Calculated properties

- Ta4 Ti1 (R-3m), -3.6% biaxial strain in the (0001) plane: HSE06 volume 17.2 Å³/atom
- As3 Be4 K1 (P4/mmm): r2SCAN0 computed band gap 1.93 eV
- Ag1 Cu1 Zr1 (I4mm): HSE06 (remark: doubtful: it includes the strain energy of another functional's geometry) formation energy -0.04 eV/atom
- Pd10MgZn (C2/m): PBEsol lowest optical phonon at the zone centre (negative if imaginary) 99.14 cm⁻¹
- L12 ZrRh₃, +3.6% biaxial strain in the (111) plane: PET-MAD-S 1.6 (machine-learned potential) (remark: without LO-TO splitting) highest zone-center phonon 201 cm-1
- Cu2 Nb1 (I4/mmm): PET-OMat-S (machine-learned potential) (remark: without LO-TO splitting) highest zone-center phonon 211 cm-1
- ordered In₀.₅Ga₀.₅AlO₃ (R3m): AM05 (remark: doubtful) hole mass (harmonic mean over directions) 1.687 m_e
- InAl2BN4 (P-42m), +2.4% uniaxial strain along [001]: r2SCAN mean transverse strain -0.720 %
- Pd1 Si2 V1 (P4/mmm): HSEsol computed band gap 0.00 eV
- ordered Sc₀.₅Al₀.₅N (R-3m), at 2.5 GPa: PET-OMAD-S (machine-learned potential) lowest optical phonon at the zone centre (negative if imaginary) 218.3 cm⁻¹, mean lattice thermal conductivity at 300 K 26.27 W/(m K), lattice thermal conductivity across the c axis at 300 K 26.87 W/(m K), lattice thermal conductivity along the c axis at 300 K 25.06 W/(m K), mean lattice thermal conductivity at 300 K with a single isotope of each element 26.27 W/(m K)
- NiAl3 (Pmmm): r2SCAN (remark: doubtful) mean Fermi velocity 7.322 10⁵ m/s
- CdZn3Se3Te (P3m1), +0.75% uniaxial strain along [11-20]: B1WC computed smallest direct gap 0.651 eV
- Cd1 In2 O6 Zn2 (R3m), -3% biaxial strain in the (11-20) plane: PBEsol (remark: without LO-TO splitting) highest zone-center phonon 684 cm-1
- NiAlGe (F-43m), at 8 GPa: HSE06 density of states within about 0.2 eV of the Fermi level 0.260 states/eV per atom, mean Fermi velocity 11.46 10⁵ m/s
- As1 Ga1 In2 P1 Sb1 (P1): LDA (remark: doubtful: it includes the strain energy of another functional's geometry) energy of mixing from In2GaAs2Sb and In2GaP2Sb in the Cm structure -3.596 meV/atom
- Ca2 Cu1 N1 Pt1 (P4/mmm): r2SCAN bulk modulus 88 GPa
- HgBiOSe (C2): LDA computed smallest direct gap 1.355 eV
- Ag2 In1 La1 O4 (P-3m1): PBEsol formation energy -1.54 eV/atom
- ordered Mg₀.₂Hg₀.₂Zn₀.₆Te (R3m): r2SCAN computed smallest direct gap 0.913 eV
- Fe1 Ni1 Zr4 (P4/mmm): PBEsol elastic constant C13 100.8 GPa, elastic constant C33 170.9 GPa, elastic constant C44 42.18 GPa, largest spin moment on one atom 0.662 μB, Poisson's ratio (Hill average) 0.352, longitudinal speed of sound in a polycrystal 4.928 km/s
- Ga2 Sn1 Sr1 Zn1 (Imm2): SevenNet-l3i5 (machine-learned potential) volume 23.4 Å³/atom
- C3 Lu2 N6 (R32): PBEsol static dielectric constant 8.9
- Li4 Mg1 N2 (R-3m): PET-OMat-S (machine-learned potential) volume 11.0 Å³/atom
- Ca2 Si1 Te4 (I-42m): revM11 computed smallest direct gap 6.792 eV
- 2H delafossite CuAlO₂, at 8 GPa: PBEsol (remark: without LO-TO splitting) highest zone-center phonon 871 cm-1 [measured: CuAlO2 (rhombohedral delafossite, R-3m) at ambient pressure: highest zone-centre phonon 767.2 cm⁻¹ (Raman spectroscopy)]
- SrPb3S4 (R-3m), -0.5% uniaxial strain along [1-100]: PET-OMAD-S (machine-learned potential) volume 26.0 Å³/atom
- Ga1 Hf1 Mo1 (I4mm): LDA density of states within about 0.2 eV of the Fermi level 0.952 states/eV per atom, mean Fermi velocity 2.587 10⁵ m/s
- ordered InSiTe₀.₅S₂.₅ (Cm): r2SCAN (remark: doubtful: it includes the strain energy of another functional's geometry) formation energy -0.64 eV/atom
- ordered Ge₀.₃₇₅Sn₀.₆₂₅ (R3m): r2SCAN volume 30.7 Å³/atom
- ordered Sc₂P₀.₅As₀.₅Bi (P2/m): HSEsol+SOC volume 22.2 Å³/atom
- SrAgIn (Imm2): HSE12s density of states within about 0.2 eV of the Fermi level 0.457 states/eV per atom
- Ir2 Nb1 (I4₁/amd): r2SCAN volume 15.9 Å³/atom